First-principles data

compound  space group  system  method  remark  result  expt.
YSc3Sb3Te  Amm2  -  PET-OMat-S (machine-learned potential)  -  enthalpy of formation -1.05 eV atom⁻¹  -
NbAsSe5  -  2D sheet  DFT-LDA  -  near-Fermi-level density of states (DOS, window half-width ≈ 0.4 eV) 0.354 states/eV per atom  -
AlSc5Mg4 (110) surface  P4/mmm  t_film = 9.9 Å  HISS  -  near-Fermi-level density of states (DOS, window half-width ≈ 0.2 eV) 0.895 states/eV per atom  -
ordered In0.375Al0.625P0.75Sb0.25  Cm  neutral Al vacancy (site 5 of 5), 48-atom supercell, referenced to the pure elements  WC  doubtful: it includes the strain energy of another functional's geometry  defect formation enthalpy ΔH_f 4.32 eV  -
BiBaK  P63/mmc  -  r2SCAN+SOC  -  enthalpy of formation -0.91 eV atom⁻¹  -
ω-tantalum  -  -  EAM (force field)  -  atomic volume 17.4 Å³ per atom  Ta (P-421m): volume 18.34 Å³/atom (diffraction)
HfScGe4  Amm2  -  GGA-PBEsol  -  near-Fermi-level density of states (DOS, window half-width ≈ 0.2 eV) 0.284 states/eV per atom  -
Sn5MgTe6 (010) surface  C2/m  t_film = 19.8 Å  r²SCAN  -  surface energy per unit area 0.30 J m⁻²  -
NiGe (nickel germanide)  P4/nmm  substitutional Pt on the Ni site, 1/16 substitution  r²SCAN  -  cell length a 3.312 Å; c 4.804 Å; average distance from the dopant site to its 10 nearest neighbors 2.649 Å; ΔV_atom/V_atom 1.720 %  -
AlNi4  -  (001) thin film, ~7 Å thick, outermost Al replaced by In  vdW-DF-cx  -  total magnetic moment per atom 0.23 μB per atom  -
Lu4Sc3LaS12  Pm  -  PET-OMAD-S (machine-learned potential)  -  modulus of rigidity (Hill average) 24.07 GPa; E_Hill 64.01 GPa; highest Gamma-point phonon wavenumber of the calculated cell 329.8 1/cm; alloy formation enthalpy from the Pnma parent compounds LaLuS3 and ScLuS3 9.256 meV/atom; VRH Poisson's ratio 0.330; longitudinal wave speed c_L in a polycrystal 4.233 km/s  -
SnCdCu2S3Se  Cm  neutral antisite S on the Se sublattice, simulation box of 32 atoms  HSE  -  calculated HOMO-LUMO gap 1.011 eV  -
NiRhRu4 (11-20) surface  P3m1  t_film = 6.7 Å  r²SCAN  -  workfunction 4.47 eV  -
AlGaSe3  Cmc21  2D sheet, 3 layers thick  HSE06+D3  -  cleaving energy 0.24 J m⁻²  -
Sc3Sb2Te  -  (010) film, about 12 Å thick ({110} on the underlying cubic axes), with As for the outermost Sb  HSE03  -  workfunction 3.72 eV  -
WMnBaO6 (11-20) surface  P312  t_film = 10.2 Å  LDA+U  -  IP 5.99 eV  -
Ni2DySi2 (100) surface  I4/mmm  t_film = 3.9 Å  r²SCAN  doubtful: the cell isn't fully relaxed  near-Fermi-level density of states (DOS, window half-width ≈ 0.2 eV) 1.174 states/eV per atom; spin polarization near the Fermi level -41.76 %; highest spin moment of any atom 4.679 μB  -
ordered K2AgAuSe0.5S1.5  Imm2  -  GGA-PBEsol  -  bulk modulus 38 GPa  -
Cu2O (copper(I) oxide)  P43212  (101) slab, t_film = 7.0 Å  r²SCAN  doubtful: the cells may differ in a second way, such as a distortion that only some of them made, so their differences needn't come from the stated change  electron affinity (EA) 4.41 eV  Cu2O (cuprite, Pn-3m): electron affinity 3.1 eV (300 K, approximate)
NaNiO2 (sodium nickel oxide)  P21/c  (110) slab, t_film = 11.7 Å  r²SCAN  -  highest spin moment of any atom 1.438 μB  -
CsKPdH4  I-4m2  -  PET-MAD-S 1.6 (machine-learned potential)  -  C44 3.33 GPa; VRH Poisson's ratio 0.349; longitudinal wave speed c_L in a polycrystal 2.555 km/s; polycrystalline shear wave velocity 1.230 km/s; Debye temperature (elastic) 146.8 K  -
AuPd2RhMg4 (11-20) surface  R-3m  t_film = 4.5 Å  r²SCAN  -  calculated energy band gap 0.00 eV  -
ScIn3AlN5  Imm2  (100) surface, 3.4 Å film  HSE  -  electron affinity (EA) 3.10 eV  -
Pb2SnBr6  R-3m  neutral Sn vacancy, 36-atom cell, from the pure elements  SCAN+rVV10  doubtful: it includes the strain energy of another functional's geometry  defect formation enthalpy ΔH_f 1.52 eV  -